formula & space group & case & method & remark & result & measured \\
\hline
InScMgC$_2$ & #115 & - & PET-OMat-S (machine-learned potential) & - & volume 16 Å³ per atom & - \\
Ga$_6$InAs$_2$Sb$_5$ & #160 & $\mathrm{As_{Sb}}^{0}$ (site 2 of 5), 42-atom cell, from the pure elements & DFT-PBEsol & - & defect formation energy -0.3 eV & - \\
FeCo & #187 & (11$\bar{2}$0) slab, 4.8 Å film & DFT-PBEsol & - & surface energy 2.7 J/m² & - \\
SnTaSe$_4$ & #10 & $\mathrm{Vac_{Se}}^{0}$ (next to 1 Sn and 2 Ta), 24-atom cell & PBE+D3(BJ) & - & density of states within about 0.4 eV of the Fermi level 0.356 states/eV per atom & - \\
NbScP$_2$Br$_2$ & #6 & - & PBE+D3(BJ) & - & lattice constant a 5.745 Å; lattice constant b 3.605 Å; lattice constant c 6.581 Å; density 4.383 g/cm³; mean distance to the nearest neighbour 2.512 Å; β of the conventional cell 91.56 ° & - \\
Ti$_2$PbCaO$_6$ & #25 & - & PBE0 & - & theoretical band gap 4.7 eV & - \\
PbAu$_2$PSb & #38 & - & DFT (LDA) & - & density of states within about 0.4 eV of the Fermi level 0.347 states/eV per atom & - \\
Sb$_2$S$_3$ (antimony sulfide) & #12 & isolated sheet, 1 layer & PBE+D3(BJ) & - & mean distance to the nearest neighbour 2.503 Å; height between the outermost atoms 6.653 Å; lattice constant a 3.785 Å; lattice constant b 13.94 Å & - \\
Nb$_4$TaN$_5$ & #187 & $\mathrm{Mo_{Ta}}$, 1 in 4 & DFT-PBEsol & - & substitution energy 1.2 eV & - \\
CoVSi & #216 & $\mathrm{Zn_{Si}}$, 1 in 8 & DFT-PBE & doubtful: the moment doesn't fit the electron count, so bands are partly filled on this k-mesh & net spin moment of the cell 1.333 μB; largest spin moment on one atom 0.363 μB & - \\
GaIn$_3$N$_4$ & #160 & (11$\bar{2}$0) slab, 6.9 Å film & DFT-HSE06 & - & theoretical smallest direct gap 1.620 eV & - \\
W (tungsten) & - & - & PBE+rVV10L & - & density of states within about 0.4 eV of the Fermi level 0.460 states/eV per atom & - \\
TaMo & Cmmm & (100) surface, 11.2 Å film & optB88-vdW & - & work function 4.2 eV & - \\
Ta$_2$O$_5$ (tantala) & #65 & (0 1 0) slab, 13.1 Å film & DFT-PBE & - & surface energy 0.6 J/m² & - \\
AgReO4 & I41/a & - & MACE-MPA-0 (machine-learned potential) & - & volume 16 Å³ per atom & volume 14.18 Å³/atom (297 K, diffraction) \\
Pb$_4$Te$_3$Se & #47 & - & DFT-r2SCAN & - & bulk modulus 44 GPa & - \\
Cu$_2$Au$_3$Pd$_2$Si$_3$ & #10 & - & RPBE & - & volume 16 Å³ per atom & - \\
In$_5$P$_3$As$_2$ & #119 & (1 0 0) slab, 4.2 Å film & PBE+D3(BJ) & - & electron affinity 3.6 eV & - \\
Tl2CdSnTe4 & I-42m & (100) surface, 13.0 Å film & PBE0@PBE & - & ionization potential 6.0 eV & - \\
Y$_2$MgGeSb & #26 & - & PW91 & - & theoretical band gap 0.0 eV & - \\
Nb$_4$C$_4$N & #8 & - & DFT-PBE & - & volume 12 Å³ per atom & - \\
HCdOCl & #186 & - & HSE06@PBE & - & theoretical smallest direct gap 3.915 eV & - \\
NbHf$_4$C$_5$ & #139 & $\mathrm{O_{C}}$ (next to 5 Hf and 1 Nb), 20% O & DFT-PBEsol & - & lattice constant a 3.215 Å; lattice constant c 22.91 Å; mean distance from the doped site to its 6 nearest neighbours 2.316 Å; change in volume per atom -0.797 % & - \\
hexagonal Na3Sb & P63/mmc & (0001) surface, 9.5 Å film & DFT-PBEsol & - & electron affinity 2.2 eV & Na3Sb (P63/mmc): electron affinity 2.1 eV \\
InSbSeTe$_2$ & #160 & isolated sheet, 2 layers & PBE+D3(BJ) & doubtful & electron affinity 5.2 eV & - \\
Ru$_3$Mo & #194 & (0001) slab, 12.9 Å film & DFT (LDA) & - & surface energy 2.9 J/m² & - \\
NbTaO$_2$S$_2$ & #8 & isolated sheet, 1 layer & PBE+D3(BJ) & - & cleavage energy 0.5 J/m² & - \\
rock-salt zinc(II) oxide & - & (1 1 0) slab, 9.1 Å film & DFT-r2SCAN & doubtful: it includes the strain energy of another functional's geometry & surface energy 1.7 J/m² & - \\
Pd$_4$S (tetrapalladium sulfide) & #114 & $\mathrm{Se_{S}}$, 1 in 8 & DFT-r2SCAN & - & lattice constant a 5.166 Å; lattice constant c 5.625 Å; mean distance from the doped site to its 8 nearest neighbours 2.485 Å; change in volume per atom 0.796 % & - \\
SnSe2 & - & Br substituting for Se in a sheet, 4.17% Br & DFT-PBE & - & work function 5.3 eV & - \\
Pt$_3$S$_2$Se$_4$ & #156 & $\mathrm{Vac_{Pt}}^{0}$ (site 2 of 3), 36-atom cell & PBE+D3(BJ) & - & density of states within about 0.4 eV of the Fermi level 0.315 states/eV per atom & - \\
HgMnO3 & Pm-3m & - & DFT (LDA) & - & largest spin moment on one atom 2.813 μB & - \\